Simulation summary

Zr15WSi16 (space group Cm)
functional: r²SCAN
average volume per atom: 17.4 Å3/atom

tetragonal Rb2NiO2 (space group I4/mmm, tetragonal)
functional: r2SCAN+rVV10
average volume per atom: 22.0 Å3/atom
expt.: volume = 22.82 Å³/atom (diffraction)

hexagonal CoIr (space group P-6m2, hexagonal)
functional: r²SCAN
average volume per atom: 12.9 Å3/atom

orthorhombic La3ZnSi3 (space group Cmcm, orthorhombic)
functional: r²SCAN
average volume per atom: 24.2 Å3/atom

orthorhombic Sr8Cu16O15S (space group Fmm2, orthorhombic)
functional: HSE06
average volume per atom: 15.3 Å3/atom

rhombohedral CuGeAsS (space group R3m, rhombohedral)
functional: r2SCANh
average volume per atom: 20.0 Å3/atom

trigonal Co2Ga2Ge (space group P-3m1, trigonal)
functional: r²SCAN
average volume per atom: 13.3 Å3/atom

tetragonal HfFe4Ge2 (space group P4_2/mnm, tetragonal)
functional: r²SCAN
average volume per atom: 13.9 Å3/atom